## Ca₄IrO₆ (R3̄c, #167)
sX-LDA results
theoretical largest gap near EF: 2.244 eV
theoretical energy separation between the highest filled and lowest empty states: 1.094 eV
largest atomic spin magnetic moment: 0.788 μ_B
expt.: ordered moment = 0.42 μB (for Ir, 4 K, neutron powder diffraction)